{"compound": "Co2Al2SiGe", "space_group": "#74", "method": "r2SCAN+rVV10", "volume per atom [Å³ per atom]": 13.6}
{"compound": "Ba2MgIn3", "space_group": "#8", "system": "at 2 GPa", "method": "rev-vdW-DF2", "volume per atom [Å³ per atom]": 31.5}
{"compound": "HfPt5Al4", "space_group": "P4/mmm", "method": "hybrid DFT (HSE06)", "volume per atom [Å³ per atom]": 15.1}
{"compound": "HgWO4 (mercury tungstate)", "space_group": "#88", "measured": "HgWO4 (C2/c): volume 13.47 Å³/atom (295 K, diffraction)", "method": "PET-OMat-S (machine-learned potential)", "volume per atom [Å³ per atom]": 13.8}
{"compound": "SrPtCuZn", "space_group": "#160", "system": "+0.8% uniaxial deformation along [1-100]", "method": "PET-OMat-S (machine-learned potential)", "volume per atom [Å³ per atom]": 22.2}
{"compound": "MgV2O6 (magnesium metavanadate)", "space_group": "#12", "measured": "volume 11.28 Å³/atom (diffraction)", "method": "SevenNet-0 (machine-learned potential)", "volume per atom [Å³ per atom]": 14.0}
{"compound": "MgAu2Al", "space_group": "Fm-3m", "method": "DFT (PBEsol)", "volume per atom [Å³ per atom]": 16.5}
{"compound": "Ba2TaVN6", "space_group": "Amm2", "method": "DFT (r2SCAN)", "volume per atom [Å³ per atom]": 16.7}
{"compound": "Ga3AlP2As2", "space_group": "P3m1", "method": "PET-MAD-S 1.6 (machine-learned potential)", "volume per atom [Å³ per atom]": 21.6}
{"compound": "In2BP3", "space_group": "#119", "method": "DFT (PBEsol)", "volume per atom [Å³ per atom]": 20.1}
{"compound": "YScAlN3", "space_group": "P3m1", "system": "+0.8% uniaxial strain along [1-100]", "method": "PET-OMAD-S (machine-learned potential)", "volume per atom [Å³ per atom]": 11.3}
{"compound": "SrCa2Se3", "space_group": "#71", "method": "MS0", "volume per atom [Å³ per atom]": 28.2}
{"compound": "W3Hg", "space_group": "#223", "method": "rMS-RPBEl", "volume per atom [Å³ per atom]": 16.5}
{"compound": "L12 HfPt3", "space_group": "Pm-3m", "measured": "HfPt3 (P63/mmc): volume 15.83 Å³/atom (diffraction)", "method": "PET-OMAD-S (machine-learned potential)", "volume per atom [Å³ per atom]": 15.8}
{"compound": "FeRhCoSi", "space_group": "#216", "system": "-1% uniaxial deformation along [001]", "method": "HSE12s", "volume per atom [Å³ per atom]": 12.4}
{"compound": "HfSnO4", "space_group": "#113", "system": "periodic 2/2 multilayer", "method": "DFT (r2SCAN)", "volume per atom [Å³ per atom]": 12.3}